{"compound": "corundum-type divanadium trioxide", "space_group": "R-3c, No. 167", "system": "-1% biaxial strain in the (11-20) plane", "method": "r2SCAN", "volume per atom [Å^3/atom]": 10.0, "experiment": "unstrained V2O3 (R-3c): volume = 9.91 Å³/atom (diffraction)"}
{"compound": "LuMoO4", "space_group": "C2/c", "method": "PET-OMat-S (machine-learned potential)", "lowest optical-branch frequency at the BZ center (negative for an imaginary mode) [1/cm]": 100.1}